1. BaCr3O9Sr2 in No. 1: PBE+U average volume per atom 13 Å³ per atom
2. PbSSeSn in No. 11: SCAN (remark: doubtful: it includes the strain energy of another functional's geometry) energy relative to the P2/m ordering -9.800 meV per atom
3. ordered AlAs0.25Sb0.75 in No. 38: GGA-PBEsol bulk elastic modulus 57 GPa
4. h-boron nitride, pressure: 3 GPa: LDA calculated E_gap 3.0 eV [experiment: BN (hexagonal, P63/mmc) at ambient pressure: band gap = 6.4 eV (approximate)]
5. ordered Mo0.5W0.5Se2 in No. 187: PBE+SOC calculated Eg (direct) 1.100 eV [experiment: Mo0.5W0.5Se2 (alloy, P63/mmc): smallest direct gap = 1.56 eV (optical absorption at room temperature)]
6. Ba2MnMoO6 in No. 123: GGA-PBEsol formation energy from the elements -2.5 eV atom⁻¹
7. Al2F9Ga in No. 123: GGA-PBEsol directional harmonic mean hole mass ⟨1/mh*⟩⁻¹ 2.600 m_e, isotropic shear modulus μ (Hill approximation) 70.67 GPa, Young's modulus E in the Hill approximation 180.1 GPa, stiffness matrix element C11 329.8 GPa, stiffness matrix element C12 37.19 GPa
8. AlBP2 in No. 156: r²SCAN (remark: without LO-TO splitting) highest phonon wavenumber at q = 0 (without LO–TO splitting) 701 1/cm
9. CuGeO2 in Cmc21, -1% biaxial strain in the (001) plane: PBE+D3 average DOS within approximately ±0.2 eV of the Fermi level 0.318 states/eV per atom
10. westerveldite (iron arsenide), (001) plane strained biaxially by +1.5%: GGA-PBEsol a-axis lattice constant 5.464 Å, lattice constant b 3.267 Å, lattice parameter c 5.890 Å, mass density 8.260 g/cm^3, nearest-neighbor distance averaged over all atoms 2.314 Å, minimum distance from Fe to its nearest neighbors 2.314 Å [experiment: FeAs (Pnma): a = 5.44, b = 3.371, c = 6.026 Å (diffraction, on the paper's own axes); unstrained FeAs (Pnma): density = 7.83 g/cm³ (298 K)]
11. As2BiO8Sb in No. 6, [001] axis strained uniaxially by +2%: rVV10 average volume per atom 15 Å³ per atom
12. AlAsBBi in No. 156: GGA-PBE mass density 5.945 g/cm^3, nearest-neighbor distance averaged over all atoms 2.278 Å, a-axis lattice constant 3.952 Å, lattice parameter c 6.643 Å, mean Bi-site bond distance (CN = 3) 2.429 Å
13. ordered CuIn0.5Al0.5Se2 in No. 82, [100] axis strained uniaxially by +3%: GGA-PBEsol (remark: doubtful: the gap is so narrow that the bands may be inverted) effective mass of electrons 0.04 m_e
14. scandium aluminate (ScAlO3) in No. 161, +3% (0001) biaxial strain, out-of-plane dimension fixed: GGA-PBEsol static dielectric constant κ 19
15. Cu2GaScO4 in P-3m1: GGA-PBEsol calculated Eg (direct) 1.532 eV
16. CrNaSe2 in No. 166: LDA highest spin moment of any atom 3.315 μ_B [experiment: ordered moment = 2.36 μB (for Cr, powder neutron diffraction)]
17. In3AlP2Bi2 in R3m: SCAN average DOS within approximately ±0.2 eV of the Fermi level 0.138 states/eV per atom
18. KLaHfTiO6 in F-43m, at 6 GPa: r²SCAN+rVV10 (remark: doubtful) effective mass of electrons 0.64 m_e
19. cubic perovskite barium titanate: GGA-PBE average volume per atom 13 Å³ per atom [experiment: volume = 12.86 Å³/atom (diffraction)]
20. InLa2O6Ti in No. 123: GGA-PBEsol mass density 6.847 g/cm^3, nearest-neighbor distance averaged over all atoms 2.132 Å, a-axis lattice constant 4.039 Å, lattice parameter c 7.976 Å, mean In-site bond distance (CN = 6) 2.048 Å
21. LiSbTe2 in P-3m1, -1% uniaxial strain along [0001]: MACE-MPA-0 (machine-learned potential) average volume per atom 29 Å³ per atom
22. low quartz (silica): TPSS (remark: doubtful: it includes the strain energy of another functional's geometry) relative total energy (I4/mmm phase taken as zero) 14.08 meV per atom
23. PbSe2Zn in No. 186: GGA-PBEsol average volume per atom 29 Å³ per atom
24. Co3Cu2 in P3m1, +2% biaxial strain in the (0001) plane: GGA-PBEsol net spin moment 1.0 μB/atom